Simulation summary

orthorhombic ordered Ba1.5Sr0.5Bi (space group Immm), under biaxial strain of +1.5% in the (010) plane, other dimensions fixed by DFT (LDA) => density of states N(E) averaged over approximately E_F ± 0.2 eV 0.352 states/eV per atom
orthorhombic Sc3Nb3Bi2 (space group Amm2), at p = 2 GPa by DFT (LDA) => density of states N(E) averaged over approximately E_F ± 0.2 eV 0.916 states/eV per atom
tetragonal PdAg3 (space group I4/mmm), uniaxial strain ∥ [001]: +3% by DFT-PBE => density of states N(E) averaged over approximately E_F ± 0.2 eV 0.299 states/eV per atom, mean magnitude of the group velocity on the Fermi surface 9.797 10⁵ m/s, strain energy per atom 2.487 meV per atom, uniaxial stress (tension positive) 1.595 GPa
Co3Pt2Ni3 (space group P-4m2), +2% biaxial strain in the (001) plane by DFT (LDA) => density of states N(E) averaged over approximately E_F ± 0.2 eV 1.310 states/eV per atom, spin polarisation near the Fermi level -59.87 %, largest atomic spin magnetic moment 1.739 Bohr magnetons
Si5C3Ge2 (space group R3m) by GFN1-xTB (tight binding) => density of states N(E) averaged over approximately E_F ± 0.2 eV 0.330 states/eV per atom
tetragonal Y2CuO4 (space group I4/mmm), lattice parameters set to Gd2CuO4 values by revTPSS (remark: doubtful) => density of states N(E) averaged over approximately E_F ± 0.2 eV 0.098 states/eV per atom
rhombohedral MoSiC2 (space group R3m) by PW91 => density of states N(E) averaged over approximately E_F ± 0.2 eV 0.399 states/eV per atom, mean magnitude of the group velocity on the Fermi surface 3.006 10⁵ m/s
SbBPAs (space group R3m) by DFT (r2SCAN) => density of states N(E) averaged over approximately E_F ± 0.2 eV 0.217 states/eV per atom, mean magnitude of the group velocity on the Fermi surface 13.43 10⁵ m/s
orthorhombic Hf2TiMoSi4 (space group Pmmm), at p = 12 GPa by DFT-PBE => density of states N(E) averaged over approximately E_F ± 0.2 eV 0.613 states/eV per atom
tetragonal LiNbSe3 (space group P4mm) by DFT-PBEsol (remark: doubtful) => density of states N(E) averaged over approximately E_F ± 0.2 eV 0.127 states/eV per atom
rhombohedral ordered Mg0.5Hg0.5Se (space group R-3m) by vdW-DF-cx (remark: doubtful) => density of states N(E) averaged over approximately E_F ± 0.2 eV 0.101 states/eV per atom
CoGa (space group Pm-3m), on the lattice of RuGa by DFT-PBEsol => density of states N(E) averaged over approximately E_F ± 0.2 eV 0.735 states/eV per atom, mean magnitude of the group velocity on the Fermi surface 2.723 10⁵ m/s, spin polarisation near the Fermi level 37.68 %, largest atomic spin magnetic moment 0.252 Bohr magnetons
VCo3N (space group Pm-3m), +1.5% biaxial strain in the (001) plane by RPBE => density of states N(E) averaged over approximately E_F ± 0.2 eV 1.014 states/eV per atom, spin polarisation near the Fermi level 35.28 %, largest atomic spin magnetic moment 1.421 Bohr magnetons
tetragonal CoIn3Cu2 (space group P4mm), at p = 1.5 GPa by DFT-PBE => density of states N(E) averaged over approximately E_F ± 0.2 eV 0.737 states/eV per atom, spin polarisation near the Fermi level -32.42 %, largest atomic spin magnetic moment 0.880 Bohr magnetons
L12 TiCo3 (space group Pm-3m) by DFT-PBEsol => density of states N(E) averaged over approximately E_F ± 0.2 eV 1.126 states/eV per atom, spin polarisation near the Fermi level -70.13 %, largest atomic spin magnetic moment 1.107 Bohr magnetons
cubic Pd3Fe (space group Fm-3m) by vdW-DF => density of states N(E) averaged over approximately E_F ± 0.2 eV 0.655 states/eV per atom, mean magnitude of the group velocity on the Fermi surface 3.039 10⁵ m/s, spin polarisation near the Fermi level -55.19 %, largest atomic spin magnetic moment 3.374 Bohr magnetons; vs experiment: Pd3Fe (Pm-3m): ordered moment 3 μB (for Fe, neutron diffraction)
monoclinic Ag2Cu3PdSn2 (space group Pm) by DFT-PBEsol => density of states N(E) averaged over approximately E_F ± 0.2 eV 0.294 states/eV per atom
trigonal GeSSe (space group P3m1), uniaxial strain ∥ [11-20]: +1% by DFT (LDA) => density of states N(E) averaged over approximately E_F ± 0.2 eV 0.211 states/eV per atom, strain energy per atom 0.626 meV per atom, uniaxial stress (tension positive) 0.995 GPa
monoclinic TiNbGe2Si2 (space group C2), (100) in-plane biaxial strain of +1.6% by DFT (r2SCAN) => density of states N(E) averaged over approximately E_F ± 0.2 eV 0.295 states/eV per atom
orthorhombic Mo2PtAg (space group Pmm2), uniaxial ε_[001] = +2%, ε_⊥ = 0 by DFT-PBE => density of states N(E) averaged over approximately E_F ± 0.2 eV 0.636 states/eV per atom, mean magnitude of the group velocity on the Fermi surface 3.655 10⁵ m/s, strain energy per atom 6.257 meV per atom, uniaxial stress (tension positive) 6.239 GPa
orthorhombic Ti3WIrCu5 (space group Amm2) by DFT-PBEsol => density of states N(E) averaged over approximately E_F ± 0.2 eV 0.700 states/eV per atom
tetragonal LaFeAl2O6 (space group P4/mmm) by DFT (r2SCAN) (remark: not the ground state) => density of states N(E) averaged over approximately E_F ± 0.2 eV 0.100 states/eV per atom, spin polarisation near the Fermi level -99.47 %, largest atomic spin magnetic moment 3.953 Bohr magnetons
rhombohedral GST-124 (space group R-3m), (0001) in-plane biaxial strain of -1.2% by DFT-PBEsol (remark: doubtful) => density of states N(E) averaged over approximately E_F ± 0.2 eV 0.328 states/eV per atom
Hg3Sb (space group Pmmm), at 2 GPa by SCAN => density of states N(E) averaged over approximately E_F ± 0.2 eV 0.395 states/eV per atom, mean magnitude of the group velocity on the Fermi surface 9.423 10⁵ m/s